PBE gives SrScCu10 (space group P6/mmm) (+3% uniaxial strain along [0001], other dimensions held) a DOS near EF (about ±0.4 eV) of 0.500 states/eV per atom, an E_strain of 7.152 meV/atom and a uniaxial stress (tension positive) of 4.808 GPa.
r2SCAN predicts that TiPt2Al3 (space group P-3m1) has a calculated E_gap of 0.00 eV.
PBEsol gives La2ScInO6 (space group P21/c) (+2.4% equibiaxial strain in (001), other strain components zero) a conduction-band effective mass of 0.56 m0.
HSE06 gives a sheet of HfSnTe2Se2 (remark: doubtful: this k-mesh is coarse for a metal) an E_vac − EF of 5.82 eV.
PBEsol gives HfZrSe4 (space group R-3m) (+3% equibiaxial strain in (0001), other strain components zero) a calculated E_gap of 0.00 eV.
PBE gives MgZnO2 (space group P3m1) (remark: without LO-TO splitting) a highest optical phonon frequency at Γ of 516 1/cm.
SevenNet-l3i5 (machine-learned potential) gives LiBiZr2O6 (space group P4/mmm) (remark: without LO-TO splitting) a highest optical phonon frequency at Γ of 747 1/cm.
In the lab, As (Cmce) shows a highest zone-centre phonon of 257.9 cm⁻¹ (orthorhombic black-phosphorus type, polarised Raman spectroscopy). vdW-DF-cx predicts that As (space group Cmce) (remark: without LO-TO splitting) has a highest optical phonon frequency at Γ of 247 1/cm.
PBEsol predicts that Ti2VCN2 (space group C2/m) (ordered C2/m structure) has an atomic volume of 9.2 Å³/atom.
PET-OMat-S (machine-learned potential) predicts that hexagonal BaVSe3 (space group P63/mmc) ((0001) in-plane biaxial strain of +1%) has an E_strain of 1.295 meV/atom and an average in-plane stress (σxx + σyy)/2 (tensile > 0) of 0.790 GPa.
vdW-DF-cx predicts that Hf2CN (space group R-3m) (+3% strain along [0001], no Poisson relaxation) has a DOS near EF (about ±0.2 eV) of 0.231 states/eV per atom and a mean Fermi speed of 8.986 10⁵ m/s.
PBE gives SnSiGe (space group Cm) ((100) in-plane biaxial strain of +0.8%) (remark: without LO-TO splitting) a highest optical phonon frequency at Γ of 373 1/cm.